First-principles data

According to DFT-PBEsol, AgBiS2 [P4mm] has a volume of 22 Å³ per atom. In the lab, AgBiS2 (P-3m1) shows a volume of 22.79 Å³/atom (diffraction).
At the DFT (r2SCAN) level, V6MoFe [P4/mmm] shows a volume of 13 Å³ per atom.
At the DFT-PBEsol level, Zr4PbCdC2 [P-6m2] shows a volume of 18 Å³ per atom.
According to rVV10, C4Br4S3 [P-1] ((010) plane strained biaxially by +0.75%) has a volume of 23 Å³ per atom.
According to SevenNet-0 (machine-learned potential), Co5Ni [Cmmm] (uniaxial [100] strain of +0.8%) has a volume of 11 Å³ per atom.
At the SevenNet-l3i5 (machine-learned potential) level, LiLa2AuO2S2 [P-4m2] shows a volume of 19 Å³ per atom.
At the PET-OMAD-S (machine-learned potential) level, Ba2GaO3Br [P4/nmm] (at 9 gigapascals) shows a volume of 16 Å³ per atom.
At the SCAN+rVV10 level, Na2ScCrO4 [P2/m] shows a volume of 11 Å³ per atom.